Computed values

Calculations on Cd3S2Se (space group Cm, No. 8) (-0.75% biaxial strain parallel to (100)) with TPSS yield an effective mass of electrons of 0.12 m_0.
With DFT (PBEsol), we obtain for AgLi3Ni3O8 (space group R-3m, No. 166) (+3% biaxial strain parallel to (0001)) a strain along the (0001) plane normal of -2.373 %.
With DFT-LDA, we obtain for CdI2-type magnesium iodide (space group P-3m1, No. 164) (-1.6% biaxial strain parallel to (0001)) a calculated Eg (direct) of 3.546 eV.
With DFT (PBEsol), we obtain for NbSiC2 (space group P3m1) (P3m1 order with 25% unlike pairs) a volumetric mass density of 4.978 g/cm³, an average distance from each atom to its closest neighbor of 1.958 Å, an a of 3.192 Å and a cell length c of 21.93 Å.
With DFT (r2SCAN), we obtain for ReS2Se2Ti (space group P-6m2, No. 187) (remark: doubtful: it includes the strain energy of another functional's geometry) a formation energy from the elements of -0.76 eV/atom.
With optB88-vdW, we obtain for AlLa2O6Ru (space group C2/m, No. 12) a DOS near EF (about ±0.2 eV) of 0.473 states/eV per atom, a spin polarisation near the Fermi level of -91.01 % and a maximum local spin moment of 0.734 Bohr magnetons.
With WC, we obtain for Ba2TaSnO6 (space group P4/mmm) (+3.6% biaxial strain in the (001) plane, other dimensions held) a DOS near EF (about ±0.2 eV) of 0.095 states/eV per atom.
With PET-OMAD-S (machine-learned potential), we obtain for C2N4Nb5Ta (space group C2/m, No. 12) (+0.8% biaxial strain parallel to (010)) a strain energy of 2.212 meV per atom and a ⟨σ∥⟩ (tension positive) of 3.984 GPa.
Calculations on Ge5Sn3 (space group P3m1, No. 156) with DFT (PBE) yield a volumetric mass density of 5.261 g/cm³, an average distance from each atom to its closest neighbor of 2.583 Å, an a of 4.309 Å, a cell length c of 14.12 Å and a mean distance between the tin site and the 4 closest atoms of 2.695 Å.
With RPBE+SOC, we obtain for a sheet of Hf3ZrSe8 (+1.5% biaxial strain in its plane) an electron affinity (EA) of 4.88 eV.
With DFT (PBEsol), we obtain for a sheet of GeSe4Sn a VBM depth below vacuum of 5.73 eV.
Calculations on GeSn (space group Pmma, No. 51) with DFT (PBE) yield a longest Sn bond length in the first coordination shell of 2.825 Å.
Calculations on Al2In2N5Y (space group Cm, No. 8) with DFT (PBE) yield a volume of 14.0 A^3/atom.
Calculations on Ca3Sn2Y3 (space group Pmmm, No. 47) with DFT (PBE) yield a volume of 30.2 A^3/atom.
With GFN1-xTB (tight binding), we obtain for rutile titanium dioxide (space group P42/mnm, No. 136) a volume of 9.3 A^3/atom. Experiment gives it a volume of 10.39 Å³/atom (300 K, diffraction).
With DFT (PBE), we obtain for alpha-tantalum hemicarbide (P = 15 GPa) a DOS near EF (about ±0.2 eV) of 0.229 states/eV per atom, an intraband plasma frequency ωp (isotropic average) of 3.716 eV, an intraband plasma energy for polarisation parallel to the basal plane of 3.591 eV, a c-axis unscreened plasma energy of 3.953 eV, a ρ0λ averaged over transport directions of 22.02 10⁻¹⁶ Ω m² and a ρλ figure of merit for basal-plane transport of 23.55 10⁻¹⁶ Ω m².
With SevenNet-l3i5 (machine-learned potential), we obtain for C3MoN3Nb5 (space group P3m1, No. 156) a softest optical mode frequency at q = 0 (negative if unstable) of 65.81 cm⁻¹.
Calculations on Li2NbO6Ta (space group R-3, No. 148) (P = 6 GPa) with SevenNet-0 (machine-learned potential) yield a volume of 10.5 A^3/atom.
With SevenNet-l3i5 (machine-learned potential), we obtain for Ge2IrNiPt2 (space group P-4m2, No. 115) a C11 of 189.2 GPa, a C12 of 155.3 GPa, a C13 of 158.2 GPa, a C33 of 276.6 GPa and a C44 of -84.81 GPa.
Calculations on cadmium metastannate (space group R32, No. 155) with MACE-MPA-0 (machine-learned potential) (remark: without LO-TO splitting) yield a maximum zone-center phonon frequency (no LO-TO splitting) of 600 cm⁻¹.
With PET-OMat-S (machine-learned potential), we obtain for Co2Si3TaZr2 (space group Cmc21, No. 36) (+1.6% biaxial strain parallel to (001)) a volume of 15.3 A^3/atom.
With DFT (r2SCAN), we obtain for Mg2SnSiN4 (space group I-4) a K0 of 158 GPa.
With DFT-LDA, we obtain for FeO2Sr (space group P4/mmm, No. 123) a DOS near EF (about ±0.2 eV) of 0.445 states/eV per atom, a ⟨vF⟩ of 3.890 10⁵ m/s, a spin polarisation near the Fermi level of -52.02 % and a maximum local spin moment of 2.150 Bohr magnetons. As measured, it has an ordered moment of 3.6 μB (for Fe, 10 K, neutron powder diffraction).
Calculations on GeSi (space group Pmna, No. 53) (-3% (001) biaxial strain, out-of-plane dimension fixed) with DFT (r2SCAN) (remark: without LO-TO splitting) yield a maximum zone-center phonon frequency (no LO-TO splitting) of 533 cm⁻¹. Experiment gives Si0.5Ge0.5 (diamond-type random alloy, Fd-3m) a highest zone-centre phonon of 490 cm⁻¹ (film, 300 K, Raman scattering).